Crystal	Space group	System	Theory	Remark	Average volume per atom [A^3/atom]	experimental value
W₂Ta₂S₇Se	P3m1	-	PBE+D3(BJ)	-	18.4	-
Zn₃Cd₃TeS₂Se₃	P31m	-	Stillinger-Weber (force field)	-	25.1	-
VZrSiGe	Pmm2	ε_biax = +1.2% in the (001) plane	DFT (PBE)	-	16.7	-
CuBr2	P-3m1	-	rev-vdW-DF2	-	23.2	CuBr2 (C2/m): volume = 25.58 Å³/atom (293 K, diffraction)
Sr2CoB6O12	R-3	-	PBE+U	-	11.1	-
HfO2	P42/nmc	+3% biaxial strain in the (001) plane	DFT (PBEsol)	-	11.3	unstrained HfO2 (P21/c): volume = 11.53 Å³/atom (diffraction)
Cr₂Zr₄C₃N₃	P4mm	NM calculation	SCAN	-	11.4	-
Ni₂GeSi	Pmm2	+2.4% [100] uniaxial strain	DFT-LDA	-	11.7	-
Eu2STe	P4/mmm	-	DFT (PBEsol)	-	28.2	-
PbCa₂BaO	P4/mmm	ε_biax = +1% in the (100) plane	DFT (PBEsol)	-	26.1	-
Sr2HfZrO6	Pmm2	at 6 GPa	r2SCAN meta-GGA	doubtful	13.6	-
TaSbO₅	I4mm	external pressure of 5 GPa	DFT (PBEsol)	-	17.8	-
Fe3CoPt2	P3m1	-	PET-OMat-S (machine-learned potential)	-	12.7	-
Ta₂O₅	Pmmn	+1.5% [010] uniaxial strain	DFT (PBEsol)	-	13.9	unstrained Ta2O5 (Pmmm): volume = 12.73 Å³/atom (diffraction)
Ba3Cd2As4	C2/m	-2.4% uniaxial strain along [010]	DFT (PBE)	-	30.4	unstrained Ba3Cd2As4 (C2/m): volume = 29.56 Å³/atom (296 K, diffraction)
Hg₂CdS₃	Cm	ε_biax = -3% in the (100) plane	Stillinger-Weber (force field)	-	24.1	-